When LiInOTe [Pmm2] (-1.6% biaxial strain in the (001) plane) is calculated with LDA, the V/N is 20.1 A^3/atom. We ran PET-OMat-S (machine-learned potential) on Pb3Ge13 [P3m1] and found that its V/N is 27.4 A^3/atom. When Y2AsPO8 [I-4m2] is calculated with PBEsol, the V/N is 12.5 A^3/atom. We ran rev-vdW-DF2 on NaCl-type SnSe and found that its V/N is 27.2 A^3/atom. Experiment gives SnSe (Fm-3m) a volume of 27.27 Å³/atom (diffraction). We ran r²SCAN on Nb4CN2 [I4/mmm] (+0.75% biaxial strain in the (001) plane) and found that its V/N is 12.3 A^3/atom. When GeSiN2O [Cm] (+3% uniaxial strain along [010]) is calculated with PBE, the V/N is 13.4 A^3/atom. We ran PBEsol on Sc3In2N5 [I4/mmm] and found that its V/N is 11.8 A^3/atom. When Hf2ZrTiO8 [Cm] is calculated with SevenNet-0 (machine-learned potential), the V/N is 13.8 A^3/atom. We ran PBE+D3(BJ) on 1T-HfSe2 [P-3m1] and found that its V/N is 24.2 A^3/atom. When Sb [I41/amd] is calculated with PBEsol, the V/N is 28.2 A^3/atom. When Sb (R-3m) is measured, the volume is 29.99 Å³/atom (78 K, diffraction). When Ta4VCN4 [Cm] is calculated with PBE, the V/N is 10.6 A^3/atom. When rock-salt CsF [Fm-3m] (+4.5% biaxial strain in the (001) plane) is calculated with rev-vdW-DF2, the V/N is 29.7 A^3/atom. Experimentally, unstrained CsF (Fm-3m) has a volume of 27.11 Å³/atom (diffraction). When Mo2Pt3Pd [Pmm2] (-1% biaxial strain in the (001) plane) is calculated with PBEsol, the V/N is 14.6 A^3/atom. When LaPd5 [P6/mmm] is calculated with PBE, the V/N is 18.8 A^3/atom. Experiment gives it a volume of 17.97 Å³/atom (diffraction). When PtPdGeSi [Pm] (+2.4% uniaxial strain along [100]) is calculated with PET-OMat-S (machine-learned potential), the V/N is 16.1 A^3/atom. We ran rVV10 on Si2CGe [Cm] (-0.5% biaxial strain in the (001) plane) and found that its V/N is 18.5 A^3/atom. When Al2SbBi [P4mm] is calculated with LDA, the V/N is 26.4 A^3/atom. We ran GFN1-xTB (tight binding) on SnGe2 [P6/mmm] and found that its V/N is 17.9 A^3/atom. When BiAsO4 [Cmmm] is calculated with SevenNet-l3i5 (machine-learned potential), the V/N is 13.2 A^3/atom. Experimentally, BiAsO4 (P21/c) has a volume of 13.35 Å³/atom (diffraction). When 4H-SnS2 is calculated with MACE-MPA-0+D3(BJ) (machine-learned potential), the V/N is 22.2 A^3/atom. When Ge5C [P-62m] is calculated with LDA, the V/N is 17.7 A^3/atom. When Mg3Mn [Pm-3m] is calculated with PBEsol, the V/N is 19.2 A^3/atom. We ran PBEsol on Pb5Se3Te2 [C2/m] (-2.4% biaxial strain in the (0001) plane) and found that its V/N is 29.7 A^3/atom. When Ta2Mo2S5Se3 [Pm] is calculated with PBE+D3(BJ), the V/N is 19.0 A^3/atom. When Lu3InN4 [Cmmm] is calculated with PET-MAD-S 1.6 (machine-learned potential), the V/N is 13.0 A^3/atom. When Hg3Zn5S8 [P3m1] is calculated with AM05, the V/N is 21.9 A^3/atom. When TaVMoO8 [Cm] (-2% uniaxial strain along [001]) is calculated with PET-OMat-S (machine-learned potential), the V/N is 13.6 A^3/atom. When Au2ZnSnSe4 [Aem2] is calculated with PET-OMAD-S (machine-learned potential), the V/N is 25.6 A^3/atom. When C15 ZrMo2 [Fd-3m] (+1.6% uniaxial strain along [110]) is calculated with EAM (force field), the V/N is 18.2 A^3/atom. In the lab, unstrained ZrMo2 (Fd-3m) shows a volume of 18.20 Å³/atom (diffraction). We ran PBEsol on CaAl2HfO6 [Imm2] and found that its V/N is 9.9 A^3/atom. When CdSn2CuO4 [P4mm] (at 3 GPa) is calculated with rev-vdW-DF2, the V/N is 15.1 A^3/atom. We ran PET-OMAD-S (machine-learned potential) on Sn2GeSe3 [P-3m1] and found that its V/N is 24.6 A^3/atom.